DFT results

| Formula | Symmetry | System | Method | Remark | Result | measured |
|---|---|---|---|---|---|---|
| rock-salt HgSe | No. 225 | - | HSE06 | - | volume 23.5 Å³ per atom | HgSe (F-43m): volume 28.07 Å³/atom (diffraction) |
| Ir₁₀VTa | No. 44 | - | PET-OMat-S (machine-learned potential) | without LO-TO splitting | highest optical phonon frequency at Γ 235 cm^-1 | - |
| Co₃Rh | No. 187 | -0.5% strain applied along the [0001] axis | PBEsol | - | N(E) within ~0.2 eV of EF 1.129 states/eV per atom; average band velocity magnitude at EF 2.870 10⁵ m/s; electron spin polarization in an energy window around EF -20.57 %; largest atomic spin magnetic moment 1.716 μ_B; total energy per atom referenced to zero strain 0.384 meV/atom; σ (uniaxial, tension positive) -1.912 GPa | - |
| PdNiFe₂ | No. 129 | - | PBEsol | - | C44 78.17 GPa; VRH Poisson's ratio 0.344; longitudinal sound velocity vl (polycrystalline) 5.580 km/s; isotropic aggregate VS 2.718 km/s; elastic Debye temperature θD 397.0 K | - |
| IrCdF₆ | No. 148 | in the unit cell of HgIrF₆ | TM | - | largest atomic spin magnetic moment 0.727 μ_B | - |
| MnAs | No. 62 | in the unit cell of MnP | HSEsol | - | largest atomic spin magnetic moment 2.285 μ_B | unstrained MnAs (NiAs type, P63/mmc): ordered moment 2.7 μB (powder, for Mn, 293 K, magnetic form factor extrapolated to zero scattering vector, neutron diffraction) |
| Sn₂Au₂Te₃ | No. 64 | - | r2SCAN | - | calculated energy gap 0.00 eV | - |
| Ni₄Pt₅Rh | No. 123 | - | HISS | doubtful | N(E) within ~0.2 eV of EF 0.284 states/eV per atom | - |
| YBi₂S₄Cl | No. 12 | in the unit cell of Bi₂InS₄Cl | DSH | - | calculated energy gap 2.61 eV | - |
| Al₃Te₂ | No. 166 | - | r2SCAN | - | volume 24.3 Å³ per atom | - |
| Nb₇C₂N₅ | No. 71 | Immm site ordering, fraction of unlike pairs = 29% | MACE-MPA-0 (machine-learned potential) | - | ΔEf -0.83 eV/atom | - |
| Nb5Ge3 | I4/mcm | at 10 GPa | r2SCAN | - | N(E) within ~0.4 eV of EF 0.395 states/eV per atom | - |
| Ga2B4N3P3 | P3m1 | - | HSE06 | - | N(E) within ~0.4 eV of EF 0.089 states/eV per atom | - |
| SnPb₃SeTe₂S | No. 25 | -0.8% biaxial strain parallel to (001) | GW (G0W0 from HSE06) | doubtful: the cells may differ in a second way, such as a distortion that only some of them made, so their differences needn't come from the stated change | calculated smallest valence-to-conduction band gap at the same k-point 0.432 eV | - |
| CdAsP | C2 | - | r2SCAN | - | ΔEf -0.15 eV/atom | - |
| Mo2WTe6 | C2/m | - | rev-vdW-DF2 | - | N(E) within ~0.2 eV of EF 0.613 states/eV per atom | - |
| Cd₆PbSnSe₆Te₂ | No. 6 | - | r2SCAN | - | N(E) within ~0.4 eV of EF 0.114 states/eV per atom | - |
| C7H6ClNO4S | P-1 | -1.5% uniaxial strain along [001] | HSE06+D3(BJ) | doubtful: the cell may not be fully relaxed | calculated smallest valence-to-conduction band gap at the same k-point 3.641 eV | - |
| TaCaBa₂O₆ | No. 12 | - | r2SCAN | - | N(E) within ~0.2 eV of EF 0.945 states/eV per atom | - |
| Zn₂Cu₉Ge | No. 123 | - | HSE06 | - | calculated energy gap 0.00 eV | - |
| SnSi₄C | No. 156 | -2% biaxial strain parallel to (0001) | r2SCAN+rVV10 | - | volume 17.5 Å³ per atom | - |
| InAgSe₂ | No. 84 | +1% strain applied along the [100] axis | r2SCAN | - | volume 33.8 Å³ per atom | unstrained InAgSe2 (I-42d): volume 27.27 Å³/atom (diffraction) |
| MgAl2SiO6 | R3 | - | SevenNet-l3i5 (machine-learned potential) | - | C44 116.3 GPa; VRH Poisson's ratio 0.250; longitudinal sound velocity vl (polycrystalline) 10.08 km/s; isotropic aggregate VS 5.820 km/s; elastic Debye temperature θD 929.4 K | - |
| Al₃Cd₂ | No. 164 | - | PET-OMAD-S (machine-learned potential) | - | ΔEf 0.27 eV/atom | - |